First-principles data

Compound & Space group & System & Theory & Calculated minimum direct energy gap [eV] & lab value \\
\hline
hexagonal SZn & P6$_3$mc, no. 186 & uniaxial strain ε = -0.5% along [1$\bar{1}$00] & LDA & 1.767 & unstrained SZn (F-43m): band gap = 3.7 eV (295 K, optical transmission) \\